PBEsol predicts that La$_{2}$LiNiO$_{6}$ [R$\bar{3}$] has a highest magnetic moment on any atom of 0.20 μ_B, a saturation magnetic polarisation J$_{s}$ of 0.11 T, a magnitude of the spin polarization at the Fermi level of 80 % and an E(lowest non-FM order) − E(FM) of 19 meV per magnetic atom.

r²SCAN linear response, Monte Carlo gives FeO$_{7}$SbSr$_{3}$ [I4mm] a T_N (linear response) of 341 K.

vdW-DF3-opt2 gives LaLiO [P4/nmm] a calculated density of 5.17 g/cm3 and an electronic DOS g(E$_{F}$) of 0.327 per eV per atom.

HSE06 predicts that Cd$_{3}$Mn$_{2}$S$_{5}$ [I$\bar{4}$m2] has a calculated direct gap E$_{g}$^dir of 2.58 eV.

r2SCAN gives Nb3Co2Ga [Fd-3m] a net magnetization of 0.49 μ_B/atom.

the RPA on the volume (on PBEsol's orbitals) predicts that Na2Pd(SeO4)2 [P-1] has a volume in the random-phase approximation of 14.87 Å³/atom. Experimentally, it has a volume of 14.77 Å³/atom (193 K, diffraction).

r²SCAN+U predicts that CoF$_{2}$O$_{5}$V$_{2}$ [C2/c] has a highest magnetic moment on any atom of 2.62 μ_B, a saturation magnetic polarisation J$_{s}$ of 0.00 T and an E(lowest non-FM order) − E(FM) of -13 meV per magnetic atom.

r²SCAN+rVV10 gives AlP3O9 [R32] a formation energy from the elements of -2.57 eV atom⁻¹.

HSE06 gives MgZrF6 [Fm-3m] a calculated VBM–CBM gap of 9.18 eV.

HSE06 predicts that Ho$_{2}$LuS$_{6}$Sc [R3] (remark: 4f levels left out) has a calculated direct gap E$_{g}$^dir of 3.34 eV.

r²SCAN+U+rVV10 predicts that Cl$_{6}$CrCs$_{2}$Pb [I4/mmm] (remark: the magnetic order is undecided) has a net magnetization of 0.00 μ_B/atom.

r2SCAN gives ReScW [Imma] a smallest principal plasma frequency of 4.98 eV, a max. eigenvalue of the ω$_{p}$ tensor of 5.11 eV, a square root of the Fermi-surface average of v_F² of 5.64 10⁵ m/s, a ρλ figure of merit of 11.5 10⁻¹⁶ Ω m², a ρ × λ (best axis) of 11.3 10⁻¹⁶ Ω m² and a ρλ along the worst axis of 11.8 10⁻¹⁶ Ω m².